Calculated properties

Ca2BiSbO6 (R3, #146), neutral O-site vacancy (4-fold site), 40-atom cell / hybrid DFT (HSE06) / calculated widest gap in the density of states around E_F 1.279 eV / calculated energy gap between occupied and unoccupied states 1.279 eV
Sc2GaAl3N6 (P4mm), Pb substituting for Al (site 3 of 3), 1 in 12 / r2SCAN+rVV10 (remark: doubtful) / calculated widest gap in the density of states around E_F 0.640 eV
CsB3H3 (Fm-3m, #225), neutral Cs-site vacancy, 28-atom cell / hybrid DFT (HSE06) / calculated widest gap in the density of states around E_F 4.468 eV / calculated energy gap between occupied and unoccupied states 0.000 eV / total spin moment per cell 1 μB / highest spin magnetic moment among all atomic sites 0.023 μB
Pb7Se3Te4 (P1, #1), neutral Te-site vacancy (site 3 of 4), 42-atom cell / hybrid DFT (HSE06) / calculated widest gap in the density of states around E_F 0.794 eV / calculated energy gap between occupied and unoccupied states 0.794 eV
MgMoN2 (P6_3/mmc, #194) / PBEsol+U / calculated widest gap in the density of states around E_F 0.748 eV / calculated energy gap between occupied and unoccupied states 0.748 eV
Al3BN2P2 (P-4m2, #115) / DFT (PBEsol) / calculated widest gap in the density of states around E_F 0.221 eV / calculated energy gap between occupied and unoccupied states 0.221 eV
orthorhombic AgCNS, In incorporated on the Ag sublattice, 1 in 8 / DFT (r2SCAN) / calculated widest gap in the density of states around E_F 2.950 eV / calculated energy gap between occupied and unoccupied states 2.950 eV; vs experiment: AgCNS (C2/c): band gap 3.4 eV (powder, nanostructure, diffuse reflectance)
ordered Ga0.5Al0.5P0.25As0.75 (Fmm2, #42), neutral Al-site vacancy, 40-atom cell / r2SCAN+rVV10 / calculated widest gap in the density of states around E_F 1.352 eV / calculated energy gap between occupied and unoccupied states 0.000 eV
fergusonite lanthanum orthoniobate (C2/c, #15), Ru incorporated on the Nb sublattice, 1 in 4 / DFT (PBEsol) / calculated widest gap in the density of states around E_F 1.221 eV / calculated energy gap between occupied and unoccupied states 0.000 eV; vs experiment: undoped LaNbO4 (monoclinic fergusonite, C2/c): band gap 4.35 eV (powder, UV-vis diffuse reflectance)
SrB2MnO6 (R-3, #148) / HISS / calculated widest gap in the density of states around E_F 4.324 eV / calculated energy gap between occupied and unoccupied states 4.324 eV / highest spin magnetic moment among all atomic sites 2.811 μB
KTlPb2Br6 (R3, #146) / hybrid DFT (HSE06) / calculated widest gap in the density of states around E_F 3.214 eV / calculated energy gap between occupied and unoccupied states 3.214 eV
Rb2AgCl7 (C2/m, #12), neutral Rb-site vacancy, 40-atom cell / hybrid DFT (HSE06) (remark: doubtful: the result may have an error that comes from the set-up or the analysis) / calculated widest gap in the density of states around E_F 1.493 eV
ordered Cd0.375Hg0.625Te (Cm, #8) / hybrid DFT (HSE06) / calculated widest gap in the density of states around E_F 0.412 eV / calculated energy gap between occupied and unoccupied states 0.412 eV
RbTlS (P3m1), Se substituting for S, 1 in 9 / DFT (PBEsol) / calculated widest gap in the density of states around E_F 1.481 eV / calculated energy gap between occupied and unoccupied states 1.481 eV
ordered AlP0.4As0.4Sb0.2 (Cm, #8) / DFT (PBEsol) / calculated widest gap in the density of states around E_F 0.760 eV / calculated energy gap between occupied and unoccupied states 0.760 eV
Al3PAsSb (C222, #21), N incorporated on the As sublattice, 8.33% N / PBEsol0 / calculated widest gap in the density of states around E_F 2.026 eV / calculated energy gap between occupied and unoccupied states 2.026 eV